{"compound": "Sc2Ti2Sn2N", "space_group": "I4/mmm, tetragonal", "method": "r2SCAN meta-GGA", "mean atomic volume [Å³ per atom]": 18.5}
{"compound": "RbSe2IO8", "space_group": "C2/m, monoclinic", "method": "r2SCAN meta-GGA", "mean atomic volume [Å³ per atom]": 16.9}
{"compound": "K2NaAlSb2", "space_group": "Ibam", "method": "r2SCAN+rVV10", "mean atomic volume [Å³ per atom]": 31.9}
{"compound": "Sr2Au5Zn2", "space_group": "P4/mmm, tetragonal", "method": "r2SCAN meta-GGA", "mean atomic volume [Å³ per atom]": 21.6}
{"compound": "ZrSnCl6", "space_group": "R-3, rhombohedral", "method": "r2SCAN+rVV10", "mean atomic volume [Å³ per atom]": 26.9}
{"compound": "K3NaTh2Se6", "space_group": "C2/m, monoclinic", "method": "r2SCAN+rVV10", "mean atomic volume [Å³ per atom]": 30.7}
{"compound": "W2Ru6B", "space_group": "Fm-3m, cubic", "method": "r2SCAN meta-GGA", "mean atomic volume [Å³ per atom]": 13.3}
{"compound": "K3PrTb2O6", "space_group": "C2/m, monoclinic", "method": "r2SCAN meta-GGA", "mean atomic volume [Å³ per atom]": 16.9}
{"compound": "ZrVGa", "space_group": "Pnma, orthorhombic", "method": "r2SCAN meta-GGA", "mean atomic volume [Å³ per atom]": 17.6}
{"compound": "LiLa3B2O8", "space_group": "P-3m1, trigonal", "method": "r2SCAN meta-GGA", "mean atomic volume [Å³ per atom]": 11.0}
{"compound": "CsBaCrF6", "space_group": "Imma, orthorhombic", "method": "r2SCAN+U", "mean atomic volume [Å³ per atom]": 18.8}
{"compound": "MnGa2Br6Cl2", "space_group": "C2/m", "method": "r2SCAN+U+rVV10", "mean atomic volume [Å³ per atom]": 29.8}
{"compound": "KNa11", "space_group": "P6/mmm, hexagonal", "method": "r2SCAN meta-GGA", "mean atomic volume [Å³ per atom]": 40.6}
{"compound": "NiV2O6·4H2O", "space_group": "C2/c, monoclinic", "method": "r2SCAN+U", "mean atomic volume [Å³ per atom]": 9.7}
{"compound": "Cs2RbCeCl6", "space_group": "Fm-3m, cubic", "method": "r2SCAN+U", "mean atomic volume [Å³ per atom]": 39.8}
{"compound": "C13H12CrO5", "space_group": "P-1, triclinic", "method": "r2SCAN+rVV10", "mean atomic volume [Å³ per atom]": 9.5}
{"compound": "BaSnS2", "space_group": "Pm, monoclinic", "expt.": "BaSnS2 (P21/c): volume = 28.57 Å³/atom (diffraction)", "method": "r2SCAN+rVV10", "mean atomic volume [Å³ per atom]": 27.8}
{"compound": "Mg7Ga2Al2", "space_group": "C2/m, monoclinic", "method": "r2SCAN meta-GGA", "mean atomic volume [Å³ per atom]": 20.2}
{"compound": "SrPtS3", "space_group": "Pnma", "method": "r2SCAN meta-GGA", "mean atomic volume [Å³ per atom]": 20.7}
{"compound": "BaZn2(AsO4)2", "space_group": "R-3, rhombohedral", "expt.": "BaZn2(AsO4)2 (P21/c): volume = 15.90 Å³/atom (diffraction)", "method": "r2SCAN meta-GGA", "mean atomic volume [Å³ per atom]": 13.1}
{"compound": "VFeSb", "space_group": "F-43m", "method": "r2SCAN meta-GGA", "mean atomic volume [Å³ per atom]": 16.7}
{"compound": "RaIrCl6", "space_group": "C2/c", "method": "r2SCAN+rVV10", "mean atomic volume [Å³ per atom]": 27.6}
{"compound": "Y3RuIn5", "space_group": "P-62m", "method": "r2SCAN meta-GGA", "mean atomic volume [Å³ per atom]": 24.1}
{"compound": "Ca2Sb3", "space_group": "Pnna, orthorhombic", "method": "r2SCAN+rVV10", "mean atomic volume [Å³ per atom]": 29.2}